Simulation summary

r2SCAN meta-GGA predicts that Cd₂SnSiAs₄ (I4̄, no. 82) has a density of 5.334 g/cm³, a mean distance to the nearest neighbour of 2.472 Å, a lattice constant a of 6.027 Å, a lattice constant c of 11.51 Å, a mean distance from Si to its 4 nearest neighbours of 2.367 Å and a mean distance from Sn to its 4 nearest neighbours of 2.622 Å.
r2SCAN meta-GGA gives LuGa₃Al₂P₆ (P3m1, no. 156) a density of 3.980 g/cm³, a mean distance to the nearest neighbour of 2.393 Å, a lattice constant a of 3.908 Å, a lattice constant c of 19.68 Å and a mean distance from the Lu site to its 4 nearest neighbours of 2.594 Å.
r2SCAN meta-GGA gives TiOsTe (F4̄3m, no. 216) a density of 10.52 g/cm³, a mean distance to the nearest neighbour of 2.656 Å, a lattice constant a of 6.135 Å and a mean distance from the Os site to its 8 nearest neighbours of 2.656 Å.
r2SCAN meta-GGA predicts that YLaSi₂ (Pmc2₁, no. 26) has a density of 4.933 g/cm³, a mean distance to the nearest neighbour of 2.777 Å, a lattice constant a of 3.931 Å, a lattice constant b of 5.913 Å, a lattice constant c of 8.225 Å and a mean distance from the Y site to its 7 nearest neighbours of 3.111 Å.
r2SCAN+D3(BJ) gives SOF₂ (Pca2₁, no. 29) a density of 2.166 g/cm³, a mean distance to the nearest neighbour of 1.516 Å, a lattice constant b of 7.355 Å, a lattice constant c of 6.495 Å and a mean distance from the S site to its 3 nearest neighbours of 1.544 Å.
r2SCAN meta-GGA gives BAl4AsSb4 (R3m) a density of 4.272 g/cm³, a mean distance to the nearest neighbour of 2.518 Å, a lattice constant a of 4.212 Å, a lattice constant c of 51.65 Å and a mean distance from the B site to its 4 nearest neighbours of 2.448 Å.
DFT (PBEsol) gives Sr2AlTaO6 (P4/mmm) a density of 6.650 g/cm³, a mean distance to the nearest neighbour of 2.077 Å, a lattice constant a of 3.919 Å, a lattice constant c of 7.790 Å and a mean distance from the Sr site to its 12 nearest neighbours of 2.774 Å.
DFT (PBEsol) predicts that HgScOSe (C2/m, no. 12) has a density of 7.644 g/cm³, a mean distance to the nearest neighbour of 2.296 Å, a lattice constant a of 5.201 Å, a lattice constant b of 5.121 Å, a lattice constant c of 11.35 Å and a β of the conventional cell of 101.9 °.
HSE06 hybrid DFT gives Rb2AgIrCl6 (P-3m1) a density of 3.782 g/cm³, a mean distance to the nearest neighbour of 2.611 Å, a lattice constant a of 7.110 Å, a lattice constant c of 6.856 Å and a mean distance from the Rb site to its 9 nearest neighbours of 3.512 Å.
DFT (PBEsol) gives Ru₅Si (Cmmm, no. 65) a density of 11.13 g/cm³, a mean distance to the nearest neighbour of 2.599 Å, a lattice constant a of 3.730 Å, a lattice constant b of 11.43 Å, a lattice constant c of 3.734 Å and a mean distance from the Ru site to its 12 nearest neighbours of 2.654 Å.
r2SCAN meta-GGA predicts that AlHCl (I4/mmm, no. 139) has a density of 1.310 g/cm³, a mean distance to the nearest neighbour of 1.857 Å, a lattice constant a of 4.340 Å and a mean distance from the Al site to its 5 nearest neighbours of 2.993 Å.
r2SCAN meta-GGA predicts that SrAlF₆ (Fm3̄m, no. 225) (biaxially strained by +2.4% in the (001) plane) has a density of 2.447 g/cm³, a mean distance to the nearest neighbour of 1.876 Å, a shortest distance from F to its first shell of neighbours of 1.786 Å, a longest distance from F to its first shell of neighbours of 1.813 Å and a strain normal to the (001) plane of -0.547 %.
r2SCAN meta-GGA gives Y₂CuIn (Fm3̄m, no. 225) a density of 6.130 g/cm³, a mean distance to the nearest neighbour of 3.153 Å, a lattice constant a of 7.281 Å and a mean distance from the In site to its 8 nearest neighbours of 3.153 Å.
DFT (PBEsol) gives Sc₄B₂SbTe (P6̄m2, no. 187) a density of 4.944 g/cm³, a mean distance to the nearest neighbour of 2.570 Å, a lattice constant a of 3.520 Å, a lattice constant c of 14.11 Å and a mean distance from the B site to its 6 nearest neighbours of 2.429 Å.
r2SCAN meta-GGA predicts that Cs₄K₃RbTe₄ (P4̄3m, no. 215) has a density of 3.170 g/cm³, a mean distance to the nearest neighbour of 3.744 Å, a lattice constant a of 8.671 Å, a mean distance from Rb to its 4 nearest neighbours of 3.788 Å and a mean distance from K to its 4 nearest neighbours of 3.744 Å.
r2SCAN meta-GGA gives NaAu₂AlF₆ (R3̄, no. 148) a density of 7.258 g/cm³, a mean distance to the nearest neighbour of 1.977 Å, a lattice constant a of 5.642 Å, a lattice constant c of 13.89 Å and a mean distance from the Au site to its 3 nearest neighbours of 2.388 Å.
DFT (PBEsol) predicts that HfTiC2 (P4/mmm) has a density of 9.314 g/cm³, a mean distance to the nearest neighbour of 2.230 Å, a lattice constant a of 3.164 Å, a lattice constant c of 4.459 Å and a mean distance from the Ti site to its 6 nearest neighbours of 2.235 Å.
r2SCAN meta-GGA gives TiPtCuZn (I4̄m2, no. 119) a density of 10.94 g/cm³, a mean distance to the nearest neighbour of 2.637 Å, a lattice constant a of 4.306 Å, a lattice constant c of 6.088 Å and a mean distance from the Cu site to its 12 nearest neighbours of 2.773 Å.
HSE06 hybrid DFT gives Cd₅ZnTe₄Se₂ (Cm, no. 8) a density of 5.594 g/cm³, a mean distance to the nearest neighbour of 2.668 Å, a lattice constant a of 23.37 Å, a lattice constant b of 4.488 Å, a lattice constant c of 7.334 Å and a β of the conventional cell of 90.02 °.
r2SCAN meta-GGA gives ScLa₂Zn₃ (P4/mmm, no. 123) a density of 6.128 g/cm³, a mean distance to the nearest neighbour of 3.051 Å, a lattice constant a of 3.518 Å, a lattice constant c of 11.36 Å and a mean distance from the Sc site to its 8 nearest neighbours of 2.870 Å.
r2SCAN meta-GGA predicts that In5B2Sb7 (I-4m2) has a density of 5.753 g/cm³, a mean distance to the nearest neighbour of 2.647 Å, a lattice constant a of 4.323 Å, a lattice constant c of 44.72 Å and a mean distance from the B site to its 4 nearest neighbours of 2.469 Å.
r2SCAN meta-GGA predicts that AlRhF6 (R-3) has a density of 4.567 g/cm³, a mean distance to the nearest neighbour of 1.828 Å, a lattice constant a of 4.841 Å, a lattice constant c of 13.11 Å, a mean distance from Rh to its 6 nearest neighbours of 1.984 Å and a mean distance from Al to its 6 nearest neighbours of 1.806 Å.
Experiment gives MgCu4In (F-43m) a = 7.059 Å (diffraction). r2SCAN meta-GGA predicts that MgCu₄In (F4̄3m, no. 216) has a density of 7.656 g/cm³, a mean distance to the nearest neighbour of 2.609 Å, a lattice constant a of 6.988 Å and a mean distance from the Mg site to its 16 nearest neighbours of 2.929 Å.
HSE06 hybrid DFT gives NaSr₂LaSe₄ (P2/m, no. 10) a density of 4.590 g/cm³, a mean distance to the nearest neighbour of 3.037 Å, a lattice constant a of 7.519 Å, a lattice constant b of 4.401 Å, a lattice constant c of 7.540 Å and a β of the conventional cell of 108.8 °.